DFT results

crystal  symmetry  functional  result  lab value
HgSr₂F₆  Immm, #71  r2SCAN meta-GGA  magnetic moment 0.0 μB per atom  -
L10 IrTa  -  r2SCAN meta-GGA  volume 16 Å^3/atom  IrTa (Pmma): volume = 15.47 Å³/atom (diffraction)